Calculations on AlB2-type TiB$_2$ with rVV10 yield a cell volume per atom of 8.6 Å^3/atom. Experiment gives it a volume of 8.55 Å³/atom (diffraction). With DFT-LDA, we obtain for trigonal CaYAu$_2$Ge$_2$ [P$\bar{3}$m1, no. 164] a density of states within about 0.2 eV of the Fermi energy of 0.498 states/eV per atom. Calculations on monoclinic SiBr$_2$Cl [C2/m, no. 12] (under 1.5 GPa pressure) with HSE06+D3 yield a longest Cl bond length in the first coordination shell of 2.027 Å and a volumetric strain of -15.46 %. Calculations on MgMoO4 [C2/c] with r2SCAN+D3(BJ) yield a theoretical energy gap of 3.23 eV. When MgMoO4 (C2/m) is measured, the band gap is 4.97 eV (single crystal, optical absorption edge). Calculations on Ca5TeSe4 [Immm] (at 1 GPa) with GGA-PBEsol yield a theoretical minimum vertical band gap of 1.737 eV. Calculations on tetragonal YRhBC [P4/nmm, no. 129] with HSE yield a density of states within about 0.2 eV of the Fermi energy of 0.299 states/eV per atom, a Hill-averaged shear modulus G$_H$ of 69.21 GPa, a Young's modulus (Voigt–Reuss–Hill average) of 184.0 GPa, a single-crystal elastic constant C11 of 256.4 GPa, a single-crystal elastic constant C12 of 136.5 GPa and a single-crystal elastic constant C13 of 129.6 GPa. With SCAN, we obtain for cubic NiSnSb [F$\bar{4}$3m, no. 216] an E$_{form}$ of -0.09 eV/atom. With r²SCAN, we obtain for orthorhombic BaCuAgSnGe [Imm2, no. 44] (remark: without LO-TO splitting) a top zone-centre optical mode of 183 cm⁻¹. Calculations on tetragonal PdCu$_2$In [P4/mmm, no. 123] with GGA-PBEsol yield a cell volume per atom of 14.3 Å^3/atom. Calculations on rhombohedral MoGeO$_2$ [R$\bar{3}$m, no. 166] with HSE12s yield a theoretical energy gap of 0.00 eV. With TASK, we obtain for orthorhombic Cs$_3$NbO$_4$ [Imm2, no. 44] an electron effective mass of 0.68 m0. Calculations on monoclinic K$_2$GeBr$_4$ [C2/m, no. 12] (-0.5% biaxial strain parallel to (001)) with r²SCAN yield an a-axis length of 13.38 Å, a unit-cell edge length b of 4.220 Å, a lattice parameter c of 8.891 Å, a crystallographic density D$_x$ of 3.507 g/cc, an average nearest-neighbor distance of 2.959 Å and a shortest Ge nearest-neighbour distance of 2.798 Å. With PET-OMat-S (machine-learned potential), we obtain for trigonal CoNiSn$_2$ [P$\bar{3}$m1, no. 164] a B$_0$ of 112 GPa. Calculations on tetragonal Mg$_5$PdAl [P4/mmm, no. 123] (at the lattice parameters of Mg$_5$PdIn) with HSE yield a density of states within about 0.2 eV of the Fermi energy of 0.287 states/eV per atom. With HSE, we obtain for orthorhombic TaW$_3$Ru$_2$ [Cmm2, no. 35] an E$_{form}$ of 0.12 eV/atom. With r2SCAN+D3(BJ)-ATM, we obtain for monoclinic CsGaTe$_2$ [C2, no. 5] an electron effective mass of 1.04 m0. Calculations on CdI2-type SnSe$_2$ (+4.5% [11$\bar{2}$0] uniaxial strain, lateral dimensions fixed) with HSE06+D3(BJ) yield a theoretical minimum vertical band gap of 1.458 eV, a strain-induced change in total energy of 17.75 meV atom⁻¹ and a uniaxial normal stress (compression negative) of 4.553 GPa. Experiment gives unstrained SnSe2 (CdI2 type (C6), P-3m1) a smallest direct gap of 1.62 eV (direct transition, optical absorption). With N12, we obtain for orthorhombic CuSbTe [Pmn2$_1$, no. 31] an E$_{form}$ of 0.01 eV/atom. Calculations on Au3Cd2 [I4/mmm] with r²SCAN yield a cell volume per atom of 18.5 Å^3/atom. Calculations on Be2SnPbP4 [I-4] with GGA-PBEsol yield a lowest zone-center optical phonon frequency (negative if imaginary) of 81.54 cm⁻¹. Calculations on monoclinic AuPdIn [C2/m, no. 12] with DFT-LDA yield a density of states within about 0.2 eV of the Fermi energy of 0.377 states/eV per atom. With r²SCAN, we obtain for tetragonal Au$_4$BP [P4/mmm, no. 123] a cell volume per atom of 16.7 Å^3/atom. Calculations on orthorhombic GaF [Imma, no. 74] with PET-OMAD-S+D3(BJ) (machine-learned potential) (remark: without LO-TO splitting) yield a top zone-centre optical mode of 353 cm⁻¹. With GGA-PBEsol, we obtain for tetragonal Al$_4$NP$_2$As [P$\bar{4}$m2, no. 115] (remark: doubtful) a m$_h$* (harmonic average over directions) of 0.309 m0. With MS1, we obtain for hexagonal IrGa [P6$_3$/mmc, no. 194] an E$_{form}$ of -0.12 eV/atom. Experimentally, IrGa (Pm-3m) has a formation enthalpy of -86.6 kJ/mol (give or take 0.019, by direct synthesis calorimetry). With GGA-PBEsol, we obtain for Zr3CN2 [P-3m1] a single-crystal elastic constant C33 of 445.2 GPa, a single-crystal elastic constant C44 of 190.1 GPa, a direction-averaged Drude plasma frequency of 7.210 eV, a basal-plane Drude plasma energy ħω_p of 7.211 eV, a free-carrier plasma energy in the c direction of 7.207 eV and a direction-averaged ρλ of 8.653 10⁻¹⁶ Ω m². Calculations on cubic ZrCu$_3$S$_4$ [P$\bar{4}$3m, no. 215] (at the lattice parameters of TiCu$_3$S$_4$) with r²SCAN yield an average nearest-neighbor distance of 2.375 Å and an average nearest-neighbor distance at the 4-coordinate Zr site of 2.399 Å. Calculations on trigonal B$_4$N$_2$PAs [P3m1, no. 156] with r²SCAN yield a cell volume per atom of 9.3 Å^3/atom. Calculations on trigonal GaAl$_2$BAs$_4$ [P3m1, no. 156] with r2SCAN-L (remark: doubtful: the gap is so narrow that the bands may be inverted) yield an electron effective mass of 0.09 m0. Calculations on cubic LiYPdGe [F$\bar{4}$3m, no. 216] with GGA-PBEsol yield an electron effective mass of 0.39 m0. Calculations on triclinic Na$_2$InSbIBr$_5$ [P1, no. 1] with GGA-PBEsol yield a cell volume per atom of 33.8 Å^3/atom. With GGA-PBEsol, we obtain for rhombohedral ordered NaSn$_{0.5}$Ge$_{0.5}$Cl$_3$ [R3, no. 146] (remark: without LO-TO splitting) a top zone-centre optical mode of 267 cm⁻¹.